Task: estimate the DFT-r2SCAN result for ZrTiZnN (Cmcm).
Answer: interband part of Im ε(ω) at a photon energy of 3 eV 13 and interband part of Im ε(ω) at a photon energy of 5 eV 8.2

Q: What does r2SCAN+U+rVV10 shifted to the HSE06 gap give for Rb3Cd2MnCl9 (P-3m1)?
A: The direct absorption onset at α = 1 μm⁻¹ is 4.43 eV, the calculated absorption edge offset above Eg is 1.29 eV, the direct absorption onset at α = 10 μm⁻¹ is 5.10 eV, the direct contribution to the absorption coefficient at 589 nm is 0.00 per μm and the limiting efficiency of a 0.5-micrometre-thick solar cell based on the direct absorption spectrum is 0.1 %.

Task: estimate the r2SCAN+rVV10 result for monoclinic Cs₂Mg₃Br₈ (C2/m).
Answer: effective mass of holes in the b direction 1.4 m₀, mh* (23° from c) 7.7 m₀ and hole mass mh at 16 degrees from [101] 9.9 m₀

Q: What does r2SCAN+rVV10 give for rhombohedral Bi?
A: The principal EFG component Vzz at the Bi site is -5.52 ×10²¹ V/m², the Bi-site field-gradient asymmetry parameter is 0.00, the unsigned quadrupole coupling constant (QCC) of Bi is 56.4 MHz and the highest Bi NQR frequency is 9.39 MHz.
In experiments on it, the quadrupole coupling is 48.8 MHz (for Bi, for ²⁰⁹Bi, at 300 K, by nuclear quadrupole resonance, on a polycrystal).

Q: What does r2SCAN+rVV10 give for C14H13CoNO7 (P-1)?
A: The electron band mass is 3.20 m₀.

Task: estimate the r2SCAN+rVV10 shifted to the HSE06 gap result for monoclinic TlSr₂PuBr₈ (P2/m).
Answer: long-wavelength index of refraction 1.77, electronic part of the relative permittivity (εel) 3.12, 589 nm refractive index 1.80, long-wavelength refractive-index anisotropy 0.038, Δn at 589 nm 0.041 and νd 34

Q: What does r2SCAN+rVV10 give for orthorhombic FrRbTe₂ (Pnma)?
A: The nearest-neighbour spacing d(Te–Te) is 2.79 angstrom, the dNN(Rb–Te) is 3.70 angstrom and the dNN(Fr–Te) is 3.90 angstrom.

Q: What does DFT-r2SCAN give for Nb2Fe5AlB2 (P4/mbm)?
A: The mean Bader charge on niobium atoms is 1.26 e, the mean Bader charge on iron atoms is -0.58 e, the mean Bader charge on aluminum atoms is 1.83 e and the mean Bader charge on boron atoms is -0.73 e.